Calculated properties

1. ScCu2 (I4/mmm): optB88-vdW volume 15 Å³ per atom
2. Al (Fm-3m): vdW-DF-cx longitudinal speed of sound 6.70 km/s, transverse speed of sound 3.40 km/s, Debye temperature 446 K [experiment: longitudinal speed of sound = 6420 m/s (298 K, rolled), transverse speed of sound = 3040 m/s (298 K, rolled), Debye temperature = 390 K (fcc, 298 K)]
3. W (Im-3m): LAK volume 16 Å³ per atom [experiment: volume = 15.85 Å³/atom (298 K, diffraction)]
4. hcp elemental erbium: rev-vdW-DF2 (remark: 4f moments left out) spin moment of Er 0.00 μB [experiment: ordered moment = 9 μB (hcp, for Er, neutron diffraction)]
5. LiN3 (lithium azide) (C2/m): HSE06+D3 elastic constant C33 156 GPa, elastic constant C44 5.0 GPa, elastic constant C66 21.9 GPa
6. rutile TiO2 (P42/mnm): hybrid DFT (HSE06) theoretical least direct gap 3.43 eV [experiment: smallest direct gap = 3.2 eV (rutile)]
7. chalcopyrite-type zinc silicon diphosphide: r²SCANh electronic permittivity 8.93 [experiment: electronic permittivity = 9.6 (in the basal plane)]
8. YCd4O(BO3)3 (Cm): vdW-DF3-opt2 volume 12 Å³ per atom [experiment: volume = 11.94 Å³/atom (293 K, diffraction)]
9. CuB2O4 (I-42d): r²SCAN+rVV10 cohesive energy 6.15 eV per atom
10. MnNb2O6 (Pbcn): RPBE static dielectric constant 32 [experiment: static permittivity = 22.4 (ceramic, microwave frequency)]
11. BiNbO4 (Pnna): DFT-PBE static dielectric constant 52 [experiment: static permittivity = 42.7 (ceramic, microwave, with 0.8 wt% V2O5 sintering aid, sintered 960 C)]
12. ZnWO4 (zinc tungsten oxide) (P2/c): PET-MAD (a learned potential that was trained on r²SCAN), at its own relaxed structure and not DFT's formation energy -2.2 eV per atom [experiment: formation enthalpy = -1231 kJ/mol (298 K, Kubaschewski's thermochemical tables)]